Computed values

* alpha-GeTe(11-20) surface (R3m), t_film = 12.5 Å: HSE06@PBE calculated VBM–CBM gap 0.93 eV; vs measured: bulk GeTe (distorted rock salt, R3m): band gap = 0.6 eV
* InGaAlAs3(11-20) surface (P3m1), t_film = 8.3 Å: r²SCAN calculated VBM–CBM gap 1.45 eV
* InGaS2 (R3m): PBE0@PBE calculated VBM–CBM gap 2.26 eV
* NaLiNb2O6 (R3): GW (G₀W₀@PBE) calculated VBM–CBM gap 4.62 eV
* HfTiV2O8 (Pm): PBEsol calculated VBM–CBM gap 0.00 eV
* Sb2S3 (C2/m): LDA calculated VBM–CBM gap 0.65 eV; vs measured: Sb2S3 (stibnite, Pnma): band gap = 1.72 eV
* Sn, (111)-oriented slab, thickness ~8 Å, Ge replacing the outermost Sn atoms: HSE06 calculated VBM–CBM gap 0.00 eV
* InGa5As6(10-10) surface (P31m), t_film = 18.2 Å: HSE06@PBE calculated VBM–CBM gap 1.45 eV
* double perovskite Ba2ZnMoO6(110) surface, t_film = 5.8 Å: PBE calculated VBM–CBM gap 2.12 eV
* Ta2WMoS8 (Cm): HSE06 calculated VBM–CBM gap 0.00 eV
* wurtzite CdS(10-10) surface (P63mc), t_film = 18.2 Å: PBE0@PBE calculated VBM–CBM gap 2.83 eV; vs measured: bulk CdS (wurtzite, P63mc): band gap = 2.42 eV (at Γ)
* Sn4As3 (R-3m), (10-11) surface, 7.2 Å film: LDA calculated VBM–CBM gap 0.00 eV; vs measured: bulk Sn4As3 (laitakarite type, R-3m): band gap = 0 eV (a metal, no gap)